Computed values

When unstrained AgF2 (Pbca) is measured, the volume is 13.59 Å³/atom (diffraction). When silver(II) fluoride [Cmce] (+0.5% biaxial strain in the (010) plane) is calculated with rVV10, the volume is 14.5 Å³ per atom.

When SnGaPt6 [Fm-3m] (at 9 GPa) is calculated with OFR2, the volume is 14.9 Å³ per atom.